SevenNet-0 (machine-learned potential) run on Fe2Ni2In (space group R-3m) finished: cell volume per atom = 13.3 Å³/atom
BEEF-vdW run on hexagonal Al₂Cu₃Y (space group P6/mmm) finished: cell volume per atom = 16.3 Å³/atom
PBEsol run on rhombohedral cesium tin tribromide (CsSnBr₃) (space group R-3c) finished: cell volume per atom = 37.9 Å³/atom
PET-OMat-S (machine-learned potential) run on tetragonal BiNi₂In₂Sb (space group P-4m2) finished: cell volume per atom = 21.5 Å³/atom
r²SCAN run on tetragonal VTa₂ (space group P4/nmm) finished: cell volume per atom = 16.6 Å³/atom
HSE06+D3 run on ZrSnSSe3 (space group P3m1) finished: cell volume per atom = 25.6 Å³/atom
mBEEF run on zinc-blende ZnSe, +0.75% [110] uniaxial strain finished: cell volume per atom = 23.2 Å³/atom; vs experimental value: unstrained ZnSe (F-43m): volume = 22.76 Å³/atom (diffraction)
rigid-ion Morse (force field) run on rhombohedral nickel monoxide (NiO) (space group R-3m), -0.75% [11-20] uniaxial strain finished: cell volume per atom = 9.2 Å³/atom; vs experimental value: unstrained NiO (Fm-3m): volume = 9.12 Å³/atom (diffraction)